First-principles data

Compound & Space group & Case & Theory & Remark & Result & expt. \\
\hline
non-crystalline InGaZnO$_{4}$ & - & In atom (bonded to 5 O; 3.41 Å from the defect) at an O vacancy holding one H (charge +1; as H on metal; the missing O was bonded to 2 Ga and 1 Zn; nearest metals Zn at 2.2 Å, Ga at 2.2 Å, Ga at 2.4 Å, Zn at 2.8 Å and Ga at 3.2 Å) & LAK on r2SCAN geometries & such values missed their lab check, which had only other elements; a learned potential made the glass & QCC C_Q for In-115 151 MHz & - \\
the reaction TiBr2* → TiBr* + Br* on N/Ti-terminated TiN(100) & - & - & rev-vdW-DF2 & this method missed its lab check & forward barrier E$_{a}$,fwd, referenced to the adsorbed reactant 1.45 eV & - \\
HfZrO4 & Pc & F on O's site next to interstitial H, polar orthorhombic phase, Hf and Zr in alternate (001) planes, charge +1, spin 1/2, on the O site with 1 Hf and 2 Zr at a mean 2.11 Å, about C1 symmetry, nucleus: H with 1 O at 0.97 Å, 1 Zr at 2.44 Å and 1 Hf at 2.47 Å, part of the defect, 4.82 Å from the atom with the most spin & DD-PBE0 on HSE06 geometries & this charge is never the stable one & isotropic component of the ¹H hyperfine tensor 0.02 MHz; ¹H anisotropic hyperfine constant b (A∥ = a + 2b) 0.54 MHz; site spin magnetisation (Voronoi-cell integration) 0.000 electrons & - \\
isolated slab with 3 metal-atom layers built from bulk P42/nmc HfO$_{2}$ in the (101) orientation & - & indexed on a 3.6 × 3.6 × 5.2 Å cell, with 4 H2O taken up on each face per 45 Å² cell & one-shot HSE06 on r2SCAN+rVV10 orbitals and geometries & the same calculation in r2SCAN+rVV10 missed its lab check; it may have no barrier to the lower form; only metastable & surface energy (mean of both faces, relative to the crystal and free H2O at 0 K) -0.2 J/m2; ΔE$_{ads}$ per H$_{2}$O vs. the bare slab (exothermic if negative) -0.961 eV & - \\
SiO$_{2}$(101) (α-cristobalite, single SiOH: 4.9 nm⁻²) & - & C atom (in C6H18HfN3; bonded to 3 H and N; one of 6 alike) of the adsorbed product of the step O-H* + HfCp(NMe2)3 → O-Hf(NMe2)3* + CpH, coverage 0.61 per nm² & PBEsol ΔSCF on r2SCAN+rVV10 geometries & not checked against measurements; the product may have lower forms & BE(C 1s) − BE(C 1s of C bound to 3 H and one N in gas-phase HfCp(NMe2)3) 0.02 eV & - \\
hydroxyl-covered wurtzite-type ZnO(0001) bearing 5.6 bridge-bonded OH groups per square nanometer & - & Al atom (in C2H6Al; bonded to 2 C, and to 2 O of the surface) of reacted AlMe2Cl (split into C2H6Al (on O) and Cl (on Zn)), coverage 0.92 per nm² & r2SCAN on r2SCAN+rVV10 geometries & the slab has an unscreened polarization field; other products may be lower & Q$_{Bader}$ of Al (ground state) 2.38 e; atoms-in-molecules (AIM) charge on Al with the core vacancy present and its charge counted 2.62 e; Bader electron gain ΔN of the adsorbate in response to core ionization (overestimates the transferred charge) 0.28 & - \\
copper & Fm-3m & (111) cleavage through a layer of interstitial F, 4.52 F per nm² or 1 per 4 primitive cells of the plane, neutral cell, cut between atomic planes 2.06 Å apart, with F on the relaxed surface after cleaving & r²SCAN & - & q$_{Bader}$(F) -0.71 e; nearest F–Cu separation 2.061 Å; height of fluorine relative to the outermost substrate atom 1.42 Å & - \\
hydroxylated m-ZrO$_{2}$(-111) at a bridging OH coverage of 4.5 nm⁻² & - & C atom (in C9H17N2Zr; bonded to 3 H and N; one of 4 alike) of the adsorbed product of the step O-H* + ZrCp(NMe2)3 → O-Zr(C5H5)(NMe2)2* + HNMe2, coverage 0.75 per nm² & r2SCAN ΔSCF on r2SCAN+rVV10 geometries & its lab check passed, but had no case like this; the product may have lower forms & C 1s XPS peak position on a binding-energy scale zeroed at the adsorbate-free surface's vacuum level and calibrated with one measured line 290.01 eV & - \\
scandium trialuminide & Pm-3m & L12 structure, in shear on (111) along [1-10], other stresses relaxed & r²SCAN & - & τ$_{true}$(γ = 19.9%) 8.37 GPa; τ$_{true}$(γ = 21%) 8.37 GPa; τ$_{true}$(γ = 22.8%) 8.05 GPa; τ$_{true}$(γ = 24.5%) 6.81 GPa & - \\
amorphous In-Ga oxide (In:Ga = 2:1) & - & Ga atom (bonded to 5 O; 3.15 Å from the defect) at an O vacancy (charge +2; the missing O was bonded to 3 In and 1 Ga; nearest metals In at 2.1 Å, Ga at 2.1 Å, In at 2.4 Å, In at 2.7 Å and Ga at 3.1 Å) & r²SCAN & not checked against measurements; a learned potential made the glass; without the cell's charged background, about 0.2 eV higher per unit of positive charge; with the core hole its sign may differ & initial-state gallium 1s core-electron binding energy minus its mean value in the film without defects -0.10 eV; initial-state gallium 1s core-electron binding energy minus that of the same atom without the defect 0.12 eV & - \\
CoCp(CO)2 adsorbed on bare Ru(0001) & - & coverage 0.99 per nm², intact & r2SCAN+rVV10 & this method missed its lab check; at best metastable, as a reacted form is lower in r2SCAN+rVV10 & ΔE$_{ads}$ (negative means binding) -3.85 eV & - \\
elementary step O$_{2}$* → 2O* on Rh(111) with a Cl precoverage of 6.0 × 10¹⁴ atoms/cm² & - & 1.01 nm² cell & RPBE//rev-vdW-DF2 & - & forward barrier E$_{a}$,fwd, referenced to the adsorbed reactant 0.36 eV; reverse activation energy relative to the separately adsorbed products 2.25 eV; transition-state destabilization relative to the clean surface, both energies referenced to the gas (positive = less stable) 0.69 eV & - \\
a Si dangling bond (backed by two Si and one O) near the interface of HfO2 on Si(001) & - & 0.5 Å into the Si from interface 1, the upper (001) face of Si against HfO2 & HSE06 & one site in one model; shallow levels aren't counted & stable charge state q for E$_{F}$ = E$_{V}$ (Si) 1 e; stable charge q with the Fermi energy at the bottom of the Si conduction band -1 e & - \\
h-BN & P63/mmc & vacancy of N next to interstitial H, at the measured lattice, charge -1, spin 1/2, about Cs symmetry, nucleus: H with 1 B at 1.17 Å, part of the defect, 2.28 Å from the atom with the most spin & HSE06 & - & smallest-magnitude principal value of the ¹H hyperfine tensor -0.20 MHz; ¹H principal hyperfine coupling constant (intermediate in magnitude) -5.04 MHz; strongest principal component of the ¹H hyperfine interaction 9.18 MHz & - \\
beta-silicon nitride & - & Ge on the Si site paired with a Si monovacancy (GeSi–VSi), charge -2, on the N site with 3 Si at 1.73 Å & r²SCAN & such values missed their lab check & defect-induced change in the 1s binding energy of one nitrogen atom 5.0 Å from the center of the defect (initial-state model, relative to the perfect crystal) -1.11 eV & - \\
gallium(III) phosphide & - & O on the P site paired with Si on the Ga site (OP–SiGa), in its lowest form at each charge & HSE06 & not checked against measurements & formation energy relative to the unstrained crystal at -1.5% hydrostatic volume strain, defect charge 0 -150 meV; formation energy relative to the unstrained crystal at +1.5% hydrostatic volume strain, defect charge 0 138 meV; strain-induced change in formation energy of the defect in charge state 0, most favourable orientation, (001) biaxial strain of -2% -625 meV; strain-induced change in formation energy of the defect in charge state 0, most favourable orientation, (001) biaxial strain of +2% 24 meV; ΔE$_{form}$ (-1% strain, uniaxial stress ∥ [110], q = 0, most stable orientation) -168 meV; ΔE$_{form}$ (+1% strain, uniaxial stress ∥ [110], q = 0, most stable orientation) -16 meV & - \\
isolated neutral Ni–Tc atom pair & - & lowest electronic state found, spin-unrestricted & scalar-relativistic MP2 & less sure, as one determinant describes the pair poorly; unlike r2SCAN's & excess of α over β electrons at an interatomic distance of 2 Å 3 & - \\
Ba$_{5}$Ga$_{5}$Pb & P-6m2 & - & r²SCAN & - & cell length a 6.053 Å; c-axis length 10.928 Å & a = 6.018, c = 10.915 Å (diffraction) \\
hydroxylated (111) surface of bixbyite-type Y$_{2}$O$_{3}$ with a bridging OH coverage of 3.1 nm⁻² & - & Mo atom (in ClMoO2; bonded to 2 O and Cl, and to O of the surface) of the adsorbed product of the step O-H* + MoO2Cl2 → O-MoO2Cl* + HCl, coverage 0.52 per nm² & r2SCAN ΔSCF on r2SCAN+rVV10 geometries & its lab check passed, but had no case like this; its calibration, in a metal, may not carry over; the product may have lower forms; less sure, as electrons probably drifted into a level that the hole pulls down; functionals disagree widely; less sure for a transition metal in a compound & Mo 3d5/2 XPS peak position on a binding-energy scale zeroed at the adsorbate-free surface's vacuum level and calibrated with one measured line 236.87 eV & - \\
gaseous CClI⁺ & - & doublet, cation of: chloroiodomethylene & ωB97X-D3(BJ) & - & zero-point energy 0.121 eV & - \\
anatase cell of 8 TiO$_{2}$ units with gallium replacing 2 of the titanium atoms and 2 H in the interstices & - & lowest arrangement found, stress-free, space group P21 & DD-PBE0 on r2SCAN+rVV10 geometries & not checked against measurements & calculated band gap E$_{g}$ 3.7 eV & - \\
wz-Ga$_{0.75}$Sc$_{0.25}$N with a cation-site Y concentration of 16.7% & - & stress-free, one quasi-random Ga28Sc12Y8N48 cell & LDA & not checked against measurements & piezoelectrically stiffened longitudinal sound velocity along the c axis 6.51 km/s & - \\
hydroxylated rutile SnO2(110), with 4.7 terminal OH and 4.7 bridging OH per nm² & - & reaction O-H* + SnCl4 → O-SnCl3* + HCl (first ligand exchange), 1.29 nm² cell & HSE06-D3(BJ)//r2SCAN+rVV10 & r2SCAN+rVV10 missed its lab check on barriers; a higher saddle may lie on the way; no saddle was found; sensitive to the slab's thickness & E$_{a}$ (relative to the adsorbed state) 1.19 eV; effective energy barrier including the desorption step (largest climb from any state to any later state) 1.19 eV & - \\
B-tantalum(V) oxide & C2/c & Mo on the Ta site (MoTa), in the growth that favours it most, with chemical potentials relative to the elements of -1.09 eV for Mo and -4.25 eV for Ta & r2SCAN with HSE06 band edges & not checked against measurements & energy of formation for net charge +1 with the electron chemical potential at the VBM -2.26 eV; energy of formation for net charge 0 with the electron chemical potential at the VBM 0.78 eV; energy of formation for net charge -1 with the electron chemical potential at the VBM 4.28 eV; energy of formation for net charge -2 with the electron chemical potential at the VBM 7.94 eV; E$_{form}$ (E$_{F}$ at midgap) 0.11 eV & - \\
gas-phase dissociative ionization e⁻ + MoO2(Me-amd)2 → MoO2(Me-amd)⁺ + Me-amd + 2 e⁻ & - & Me-amd: N,N'-dimethylacetamidinato & PBE0-D3(BJ)//ωB97X-D3(BJ) & not checked against measurements & 0 K thermochemical limit for the reaction 9.98 eV & - \\
wz-AlN with a cation-site Y concentration of 16.7% & - & (0001) film at +3% biaxial strain, one quasi-random Al40Y8N48 cell, uniform polarization reversal through the layered hexagonal structure & LDA & - & switched charge density along c divided by two (P$_{s}$) 103.5 μC/cm2 & - \\
wurtzite GaN & P63mc & As on N's site next to interstitial H, in its lowest form at each charge & r²SCAN & not checked against measurements & relaxation volume at charge -1, Fermi level at the top of the valence band 21.1 Å³; relaxation volume of the defect with charge -1, electron chemical potential at the CBM 15.4 Å³; biaxial strain coefficient of the formation energy ((001) plane, tensile strain positive) in charge state -1, Fermi energy at the valence-band maximum -330 meV/%; lowest slope of formation energy vs. tensile strain among defect orientations, uniaxial stress along [100], charge -1, Fermi level at the valence band maximum -113 meV/%; max. dE_f/dε over orientations (uniaxial stress ∥ [100], tensile ε > 0, q = -1, E$_{F}$ = E$_{VBM}$) -111 meV/% & - \\
the aqueous oxidation of the Si-Si bond of SiH3-SiH3 (a cluster model of silicon) by H2O2 with HCl & - & 3 further explicit waters, etchant at 1 mol/L, its parts already together, one-step oxidation & ωB97M-V/SMD//B3LYP-D4 & this method missed its lab check & gas-phase ΔE$_{el}$ part of the activation Gibbs energy at 25 °C 75.2 kJ/mol; ΔΔG‡_solv (continuum model, 25 °C) 21.6 kJ/mol; ZPE contribution to ΔG‡ at 25 °C -2.3 kJ/mol; thermal enthalpy correction to ΔG‡ (excluding ZPE) at 25 °C 0.7 kJ/mol; -TΔS term in the Gibbs free energy barrier at 25 °C 46.1 kJ/mol & - \\
gas-phase ion-pair formation e⁻ + GaMeBr2 → GaBr2⁻ + CH3⁺ + e⁻ & - & - & B2GP-PLYP-D3(BJ)//ωB97X-D3(BJ) & not checked against measurements & 0 K thermochemical limit for the reaction 9.76 eV & - \\
AlN(0001) with θ(NH$_{2}$) = 0.75 and θ(NH$_{3}$) = 0.25 per top-layer Al atom & - & MoCl5 adsorbed, 1.00 nm² cell & transition-state theory on optB88-vdW//r2SCAN+rVV10 & not checked against measurements; includes a surface proton's move; the polar slab has an unscreened field & activation energy of non-dissociative desorption at 250 °C (Arrhenius) 1.14 eV; log10 of the first-order rate constant for molecular desorption in s⁻¹ at 150 °C 6.0; log10 of the first-order rate constant for molecular desorption in s⁻¹ at 250 °C 8.6; log10 of the first-order rate constant for molecular desorption in s⁻¹ at 350 °C 10.3; log10 of the first-order rate constant for molecular desorption in s⁻¹ at 450 °C 11.6 & - \\
a-SiOₓ (x = 1.75, Si$_{40}$O$_{70}$ model) & - & reaction Si-O + H2O → Si-OH + H-O of one molecule with one Si-O bond, at one 1.62 Å bond picked as typical, with the attacked Si bonded to 4 O, and the leaving O to 2 Si at an angle of 127° to the bond, with the molecule beside it, before it reacts & r2SCAN+rVV10 & the glass is a bond-switching model & Bader charge on the attacked Si atom 3.25 e; net Bader charge on the departing O -1.63 e; net Bader charge on the reacting molecule's O -1.24 e; QTAIM charge of the transferred H atom 0.60 e & - \\
gaseous GaMe3 & - & - & PBE0-D3(BJ) & - & dipole moment 0.02 D; highest occupied molecular orbital eigenvalue, ε$_{HOMO}$ -7.41 eV; calculated ε$_{LUMO}$ − ε$_{HOMO}$ 6.90 eV; ZPE 279.1 kJ/mol; standard entropy S° at 298 K 363 J/(mol K); strongest infrared absorption peak, harmonic wavenumber 578 1/cm & - \\